BaMgZnGa2 (I-4m2), -1% uniaxial strain along [110] | DFT (r2SCAN) | lattice constant a: 4.559 angstrom | unit-cell parameter c: 11.35 angstrom | ρ: 5.157 g/cc | average nearest-neighbor distance: 2.842 angstrom | shortest Ga–neighbor distance in the first coordination shell: 2.631 angstrom | distance from Ga to its farthest first-shell neighbor: 2.741 angstrom
Lu4S4TeSe (C2/m) | MACE-MPA-0+D3(BJ) (machine-learned potential) | polycrystalline shear modulus in the Voigt-Reuss-Hill approximation: 30.99 GPa | E_Hill: 76.54 GPa | highest phonon frequency at q = 0 for the cell used in the calculation: 321.6 cm⁻¹ | VRH Poisson's ratio: 0.235 | speed of sound (longitudinal, polycrystalline): 3.638 km s⁻¹ | vt (polycrystal): 2.142 km s⁻¹
calcium lanthanum titanium oxide (CaLa₂TiO₆) (R3, #146) | DFT (r2SCAN) (remark: doubtful) | hole effective mass (harmonic mean over directions): 1.904 m₀ | polycrystalline shear modulus in the Voigt-Reuss-Hill approximation: 52.16 GPa | E_Hill: 137.9 GPa | C11: 241.6 GPa | C12: 100.0 GPa
CdGeN₂ (cadmium germanium nitride) (R3m, #160), same cell size and shape as ZnGeN₂ | rev-vdW-DF2 | DOS within ~0.2 eV of EF: 0.096 states/eV per atom
Ag5Cu3 (P4/mmm), -1.5% uniaxial strain along [110] | r2SCAN+D4 | mean atomic volume: 14.9 Å³ per atom
K₂HfCl₄Br₂ (I4/m, #87) | r2SCAN+D3(BJ)-ATM | lowest zone-center optical phonon frequency (negative if imaginary): 35.62 cm⁻¹ | average ε∞: 2.955 | zero-frequency electronic refractive index (directional average): 1.719 | linear birefringence (e-ray index minus o-ray index): 0.043
Ti2Ag2NiCuZn2 (P-4m2) | DFT (LDA) (remark: doubtful: it includes the strain energy of another functional's geometry) | formation enthalpy: -0.10 eV per atom
Mg2Cd3S3Te2 (R3m), +1.6% uniaxial strain along [11-20] | hybrid DFT (HSE06) | lowest zone-center optical phonon frequency (negative if imaginary): 26.33 cm⁻¹
Zr₃Ni intermetallic (P4/mmm, #123) | hybrid DFT (HSE06) | mean atomic volume: 19.5 Å³ per atom
CuAlS₂ (copper aluminum disulfide) (Pm, #6), at a pressure of 0.5 GPa | rVV10 (remark: without LO-TO splitting) | ω_max(Γ): 406 cm⁻¹; vs lab value: CuAlS2 (I-42d) at ambient pressure: highest zone-centre phonon = 446 cm⁻¹ (single crystal, 300 K, Raman scattering)
Cu₃AsS₄ (P4̄3m, #215) | PET-OMat-S (machine-learned potential) | mean atomic volume: 18.7 Å³ per atom; vs lab value: Cu3AsS4 (Pmn21): volume = 18.37 Å³/atom (diffraction)
ordered Ge₁.₅Si₁.₅C (Pmm2, #25) | DFT-PBEsol | calculated band gap: 0.00 eV
Pd₈B₃C (P422, #89) | vdW-DF2 | DOS within ~0.4 eV of EF: 0.442 states/eV per atom
Mo₂B (dimolybdenum boride) (P3̄1m, #162) | DFT (r2SCAN) | ρ: 8.590 g/cc | average nearest-neighbor distance: 2.152 angstrom | lattice constant a: 5.328 angstrom | unit-cell parameter c: 4.781 angstrom | mean B–neighbor distance (6 nearest neighbors): 2.155 angstrom; vs lab value: Mo2B (I4/mcm): density = 9.31 g/cm³ (X-ray density)
calcium osmium arsenide (CaOs₂As₂) (I4/mmm, #139) | WC | DOS within ~0.2 eV of EF: 0.329 states/eV per atom
LaOBr (P4/nmm), at 1 GPa | hybrid DFT (HSE06) | lowest zone-center optical phonon frequency (negative if imaginary): 90.23 cm⁻¹
Pd2AlSn3 (Pn-3m) | DFT-PBEsol | calculated band gap: 0.00 eV
YCuSSe (Cmm2) | hybrid DFT (HSE06) | ρ: 4.978 g/cc | average nearest-neighbor distance: 2.572 angstrom | lattice constant a: 8.865 angstrom | b-axis length: 9.333 angstrom | unit-cell parameter c: 4.249 angstrom | avg. NN distance at the Cu site (4 neighbors): 2.530 angstrom
ordered Hf₁.₅Ti₀.₅Rh (P4mm, #99), -0.75% (001) biaxial strain | DFT (r2SCAN) (remark: without LO-TO splitting) | ω_max(Γ): 268 cm⁻¹
Y₂Ag₂ZnHgGa₄ (C222, #21) | HISS | mean atomic volume: 19.6 Å³ per atom
TaVPt₆ intermetallic (Cmmm, #65) | PET-OMat-S (machine-learned potential) | vt (polycrystal): 2.317 km s⁻¹ | θD from elastic constants: 310.1 K
CsClF₆ (R3̄, #148) | r2SCAN+D3(BJ)-ATM | calculated direct gap Eg,dir: 3.695 eV
magnesium mercury zinc sulfide (MgHg₂ZnS₄) (P3m1, #156) | DFT (r2SCAN) | electron effective mass: 0.12 m₀
GaAl₃P₂Sb₂ (P4̄m2, #115), uniaxial [001] strain of +1% | DFT-PBEsol | mean atomic volume: 24.4 Å³ per atom
TiV₂CN₂ (Cm, #8) | SevenNet-l3i5 (machine-learned potential) (remark: without LO-TO splitting) | ω_max(Γ): 688 cm⁻¹
rubidium potassium sodium bromide (RbK₂NaBr₄) (P2/m, #10) | DFT (LDA) | hole effective mass (harmonic mean over directions): 1.034 m₀
ZrAgCd₂ intermetallic (P4/mmm, #123) | DFT (r2SCAN) | ρ: 8.613 g/cc | average nearest-neighbor distance: 3.040 angstrom | lattice constant a: 4.300 angstrom | unit-cell parameter c: 4.421 angstrom | avg. NN distance at the Cd site (12 neighbors): 3.069 angstrom
high-pressure δ-vanadium pentoxide | DD-PBE0 | calculated band gap: 2.35 eV; vs lab value: V2O5 (phase not stated): optical gap = 2.2 eV (undoped)
PbSi2 (P2/m) | HSEsol | calculated band gap: 0.00 eV
Cr2MoFe (Fm-3m), on the lattice of V2MoFe | r2SCAN-L | DOS within ~0.2 eV of EF: 1.133 states/eV per atom | spin polarization near EF: 45.25 % | largest local spin magnetic moment μ_spin: 1.097 μB
iron nickel phosphide (FeNiP) (P6̄2m, #189), +5.4% [112̄0]/[0001] shear strain | DFT-PBEsol | lowest zone-center optical phonon frequency (negative if imaginary): 115.4 cm⁻¹
MgHf₂Sn intermetallic (P4/mmm, #123) | DFT-PBEsol | mean atomic volume: 20.6 Å³ per atom